Calculated properties

| Formula | Space group | System | Theory | Remark | Result | lab value |
|---|---|---|---|---|---|---|
| ThCr2Ge2 | I4/mmm | at 7.5 GPa | optB86b-vdW | - | magnetization M 0.00 μ_B/atom | - |
| Rb2LaYO4 | P2/m | - | DFT-HSE06 | - | calculated minimum vertical band gap 4.626 eV; direction-averaged hole mass m_h (harmonic mean) 1.091 m_0 | - |
| Ag2CdGeTe3S | Cm | Cm order with 67% unlike pairs | DFT-r2SCAN | - | relative energy vs. the P1 ordering with 67% heteroatomic pairs 6.170 meV atom⁻¹ | - |
| ordered BaSn0.75Ge2.25 | Cm | +0.8% uniaxial strain along [001] | DFT-HSE06 | - | mean atomic volume 26.5 A^3/atom | - |
| C27H22N2O | P-1 | at 2 GPa | DD-r2SCANH | - | calculated energy gap 3.26 eV | - |
| MgAuZn2Ge | I4mm | - | PBEsol+SOC | - | electronic DOS in a window of about ±0.2 eV centered on the Fermi energy 0.304 states/eV per atom | - |
| Pb3SnS3Te | Amm2 | - | SCAN+rVV10 | doubtful: the gap is so narrow that the bands may be crossed or inverted | calculated minimum vertical band gap 0.140 eV | - |
| Ba2SOCl2 | C2 | on the lattice of Ca2SOCl2 | HSE12s | - | average electron effective mass 0.86 m_0 | - |
| Tl2SnCl6 | Fm-3m | - | DFT-HSE06 | - | calculated minimum vertical band gap 3.759 eV | - |
| Ca3PbSe4 | Imma | - | revTPSS | - | calculated energy gap 1.67 eV | - |
| Ruddlesden-Popper Ba2SnO4 | - | +3% shear strain between [110] and [001] | TASK | - | calculated energy gap 4.34 eV | - |
| CsUF6 | R-3 | - | PBEsol+SOC | - | magnetization M 0.10 μ_B/atom | - |
| Dy2FeRu3Si4 | C222 | - | MACE-MPA-0 (machine-learned potential) | without LO-TO splitting | highest-frequency Γ mode without LO–TO splitting 373 1/cm | - |
| HgZnSSe | P2/m | - | DFT-PBEsol | - | Debye temperature Θ_D from the average sound velocity 242.5 K | - |
| Sn4NO | I4_1md | - | DFT-HSE06 | doubtful: it includes the strain energy of another functional's geometry | E_f 0.28 eV per atom | - |
| C6H8O4 | P1 | at 4 GPa | HISS | - | calculated minimum vertical band gap 5.646 eV | - |
| 4H-GeC | - | -1.5% uniaxial strain along [0001] | r2SCAN+D3(BJ)-ATM | - | lowest zone-centre optic mode frequency (negative when imaginary) 122.7 1/cm; average ε_∞ 7.471; directionally averaged long-wavelength refractive index 2.733; refractive index difference n_e − n_o -0.001 | - |
| HfV3S5Te3 | P3m1 | - | rev-vdW-DF2 | - | mean atomic volume 20.8 A^3/atom | - |
| Ag3Pd2Sn | C2 | - | r2SCAN+SOC | - | electronic DOS in a window of about ±0.2 eV centered on the Fermi energy 0.326 states/eV per atom | - |
| Ti2Co5NiAl4 | I4/mmm | - | PET-OMat-S (machine-learned potential) | - | E_f -0.56 eV per atom | - |
| Tl2WBr6 | Fm-3m | - | DFT-HSE06 | - | mean atomic volume 31.7 A^3/atom | - |
| C28H12F4N4O2S2 | P-1 | at 4 GPa | HSEsol | doubtful | average electron effective mass 1.28 m_0 | - |
| tetragonal ZnV2O4 | - | - | DFT-r2SCAN | - | electronic DOS in a window of about ±0.4 eV centered on the Fermi energy 0.459 states/eV per atom; maximum local spin moment 1.730 μB | ordered moment 0.65 μB (for V, 1.8 K, neutron powder diffraction) |
| Ti4N3SO | Cm | -0.8% biaxial strain in the (001) plane | PBEsol+DMFT | - | largest persistent d-electron local moment in the paramagnet 0.106 μB; largest instantaneous d-shell magnetic moment 1.443 μB; quasiparticle mass enhancement factor m*/m_b 1.175 | - |
| ordered Cd0.2Zn0.8Se0.6Te0.4 | Cm | +1.6% biaxial strain in the (001) plane | DFT-PBEsol | - | average electron effective mass 0.07 m_0 | - |
| MgV2S4 | Fd-3m | spins up-up-down-down | DFT (LDA) | - | maximum local spin moment 1.455 μB; total energy difference ΔE relative to the FM-initialised state 4.324 meV per V atom | - |
| La2PdAs2 | P6_3/mmc | at 1.5 GPa | r2SCAN-L | - | electronic DOS in a window of about ±0.2 eV centered on the Fermi energy 0.198 states/eV per atom | - |
| Tl4HClBr2 | P2/m | - | DD-RSH-CAM | - | calculated minimum vertical band gap 2.885 eV | - |
| ordered Hg0.25Cd0.75S0.5Se0.5 | R3m | - | DFT-PBEsol | - | mean atomic volume 26.7 A^3/atom | - |
| Ni3InSnS2 | R-3m | - | r2SCAN+SOC | - | mean atomic volume 16.0 A^3/atom | - |
| Mg2CoCuN2 | Pmmm | - | BLYP | - | electronic DOS in a window of about ±0.4 eV centered on the Fermi energy 0.398 states/eV per atom; maximum local spin moment 0.967 μB | - |
| B11 TiAg | - | +1.6% uniaxial strain along [110], other dimensions held | DFT-PBEsol | - | electronic DOS in a window of about ±0.2 eV centered on the Fermi energy 0.457 states/eV per atom; strain energy E_s 1.999 meV atom⁻¹; uniaxial stress (tension positive) 2.415 GPa | - |